Simulation summary

Crystal  Space group  Functional  Remark  Result  expt.
Fe₂SrP₂O₈  R3̄, no. 148  PBE+U  -  volume 12.1 Å³/atom  -
NbTaAsP  Imm2, no. 44  PET-OMat-S (machine-learned potential)  without LO-TO splitting  top optical phonon 367 cm-1  -
Heusler SnCo₂Ti  Fm3̄m, no. 225  LDA  without LO-TO splitting  top optical phonon 232 cm-1  -
wurtzite gallium(III) nitride  P6₃mc, no. 186  GFN1-xTB (tight binding)  -  volume 13.0 Å³/atom  volume 11.52 Å³/atom (diffraction)